First-principles data

MnCoPd3Pt3 (space group Pmm2); DFT-PBE; cell volume per atom: 14.8 A^3/atom
HfSnO4 (space group Pmmn); MACE-MPA-0 (machine-learned potential); cell volume per atom: 11.5 A^3/atom
ordered GaP0.4As0.4Sb0.2 (space group R3m), -1.5% biaxial strain in the (0001) plane; GFN1-xTB (tight binding); cell volume per atom: 23.8 A^3/atom
TiAl3-type VPt3, -2% uniaxial strain along [110]; DFT-PBEsol; cell volume per atom: 14.3 A^3/atom [experiment: unstrained VPt3 (I4/mmm): volume = 14.58 Å³/atom (diffraction)]
Hf5NbC6 (space group C2/m); DFT (r2SCAN); cell volume per atom: 12.2 A^3/atom
Al8P2Bi3Sb3 (space group P3m1); MACE-MPA-0 (machine-learned potential); cell volume per atom: 28.6 A^3/atom
LaPd3B (space group Pm-3m); PET-MAD-S 1.6 (machine-learned potential); cell volume per atom: 16.9 A^3/atom [experiment: volume = 15.13 Å³/atom (diffraction)]
molybdenum monocarbide (space group Cmcm); PET-MAD-S 1.6 (machine-learned potential); cell volume per atom: 11.3 A^3/atom
AgCuAl2 (space group Pmm2), +1.5% uniaxial strain along [001]; EAM (force field) (remark: doubtful: it relaxed to a cell whose proportions differ from the given one's by over 8%); cell volume per atom: 15.8 A^3/atom
Ag4AuCuSn2 (space group Amm2); PET-OMat-S (machine-learned potential); cell volume per atom: 18.8 A^3/atom
AlTaS4 (space group Cmmm); MACE-MPA-0 (machine-learned potential); cell volume per atom: 20.7 A^3/atom
ordered Ge0.125Si0.875 (space group Pmm2), at 1 GPa; DFT-PBEsol; cell volume per atom: 20.1 A^3/atom
MgZn3O4 (space group P4/mmm); MACE-MPA-0 (machine-learned potential); cell volume per atom: 10.1 A^3/atom
PbSrTi2O6 (space group P4mm); PET-OMat-S (machine-learned potential); cell volume per atom: 12.7 A^3/atom
TaNb2P3 (space group I4/mmm); DFT-PBEsol; cell volume per atom: 15.9 A^3/atom
ordered GaTe0.5Se0.5 (space group R3m); DFT (LDA); cell volume per atom: 26.5 A^3/atom